Simulation summary

## Re2C (P63/mmc)
PBE0 results
average volume per atom: 11.4 Å³ per atom

## cubic GdN (gadolinium nitride) (Fm-3m)
revPBE results
average volume per atom: 15.7 Å³ per atom
measured: volume 15.62 Å³/atom (diffraction)